Computed values

The (100) surface of ScCuOS (P4/nmm) (7.2 Å film) was studied in r²SCAN+D3(BJ)-ATM (remark: doubtful: the cells may differ in a second way, such as a distortion that only some of them made, so their differences needn't come from the stated change), where its ionization energy equals 4.10 eV.
Si substituting for Ga (site 3 of 3) in InGaP2 (P-4m2) (1 in 8) was studied in DFT (r2SCAN), where its cell parameter a equals 4.024 Å, its c equals 22.53 Å, its mean dopant–neighbour distance over the 4 closest atoms equals 2.299 Å and its relative variation of the volume per atom equals -0.475 %.
The (100) surface of Ca<sub>2</sub>ZrO<sub>4</sub> (Pbam) (8.5 Å film) was studied in hybrid DFT (HSE06), where its EA equals 3.02 eV.
Within hybrid DFT (HSE06), the (001) surface of NaAsS<sub>2</sub> (C2/c) (13.7 Å film) is found to have a computed min. direct gap of 1.949 eV. In experiments on bulk NaAsS2 (P21/c), the band gap is 2.23 eV.
A neutral iron monovacancy in FeAl<sub>3</sub>Si<sub>2</sub> (I4cm) (24-atom cell, from the pure elements) was studied in vdW-DF-cx (remark: doubtful: it includes the strain energy of another functional's geometry), where its formation enthalpy equals 2.85 eV.
Within DFT-PBEsol, a cadmium-on-technetium substitution in CsCl-type VTc (1 in 16) is found to have a density of states within about 0.4 eV of the Fermi energy of 0.621 states/eV per atom.
Na<sub>2</sub>Sc<sub>2</sub>TiSn<sub>3</sub>O<sub>12</sub> (R3) was studied in DFT (r2SCAN), where its average electron effective mass equals 0.73 m_0.
The (11-20) surface of Al<sub>2</sub>BPAs<sub>2</sub> (P3m1) (3.7 Å film) was studied in DFT (LDA) (remark: doubtful: it includes the strain energy of another functional's geometry), where its E<sub>surf</sub> equals 0.49 J/m2.
The (110) surface of D03 Fe<sub>3</sub>Ge (6.0 Å film) was studied in DFT (r2SCAN), where its WF equals 4.63 eV.
Sn<sub>3</sub>GeS<sub>4</sub>Se<sub>4</sub> (Pm) was studied in rVV10, where its G<sub>Hill</sub> equals 18.20 GPa, its Young's modulus E in the Hill approximation equals 46.72 GPa and its ν<sub>H</sub> equals 0.283.
A neutral tin-on-germanium antisite defect (site 5 of 5) in ordered Sn<sub>0.1</sub>Si<sub>0.4</sub>Ge<sub>0.5</sub> (Imm2) (30-atom cell, from the pure elements) was studied in AM05 (remark: doubtful: it includes the strain energy of another functional's geometry), where its formation enthalpy equals 0.33 eV.
The (100) surface of Pb<sub>3</sub>Sn<sub>2</sub>S<sub>4</sub>Se (I4mm) (8.3 Å film) was studied in hybrid DFT (HSE06) (remark: doubtful: the cells may differ in a second way, such as a distortion that only some of them made, so their differences needn't come from the stated change), where its EA equals 3.19 eV.
Ba<sub>2</sub>PtPd (P2<sub>1</sub>/m) was studied in LAK (remark: doubtful: it includes the strain energy of another functional's geometry), where its E<sub>form</sub> equals -0.77 eV per atom.
Within hybrid DFT (HSE06), the (100) surface of BaZn<sub>2</sub>AlSn (I4mm) (11.5 Å film) is found to have a density of states within about 0.2 eV of the Fermi energy of 0.268 states/eV per atom.
Within SCAN+rVV10, a neutral Ti-on-Sr antisite in cubic SrTiO3 (Pm-3m) (40-atom cell, from the pure elements) (remark: doubtful: it includes the strain energy of another functional's geometry) is found to have a formation enthalpy of 4.54 eV.
The (110) surface of MoRh<sub>5</sub>Ga<sub>4</sub> (P4/mmm) (8.1 Å film) was studied in hybrid DFT (HSE06), where its density of states within about 0.2 eV of the Fermi energy equals 0.354 states/eV per atom.